First-principles data

SevenNet-0 (machine-learned potential) gives Au2In2Sb in P-3m1 an average volume per atom of 25 Å^3/atom.

HSE06 predicts that Hf2ZrSiSe8 in P-42m has an average volume per atom of 22 Å^3/atom.

PBEsol gives NiRu5W2 in Amm2 an average volume per atom of 14 Å^3/atom.

HSE06 gives PdSSi in Pca2_1 an average volume per atom of 16 Å^3/atom.

vdW-DF2 gives B2Co3Sc in P6/mmm an average volume per atom of 11 Å^3/atom. Experiment gives it a volume of 10.27 Å³/atom (diffraction).

HSE06 predicts that MoIr3 in P63/mmc (+3% uniaxial strain along [1-100]) has an average volume per atom of 14 Å^3/atom. When unstrained MoIr3 (P63/mmc) is measured, the volume is 14.29 Å³/atom (diffraction).

MACE-MPA-0 (machine-learned potential) gives Hf3Ta4TiSi4 in Amm2 an average volume per atom of 17 Å^3/atom.

PBEsol gives Al4Ni7Pd in Pm an average volume per atom of 12 Å^3/atom.

r2SCAN gives Ba6Bi3N2 in I4/mmm an average volume per atom of 38 Å^3/atom.

PET-OMat-S (machine-learned potential) gives FeSc6Zn5 in Immm an average volume per atom of 18 Å^3/atom.

HSE06 gives CoRh3As4S4 in R3 an average volume per atom of 16 Å^3/atom.

r2SCAN+rVV10 gives IrTi in P4/mmm (+0.8% uniaxial deformation along [110]) an average volume per atom of 15 Å^3/atom. Experiment gives unstrained IrTi (P4/mmm) a volume of 14.74 Å³/atom (diffraction).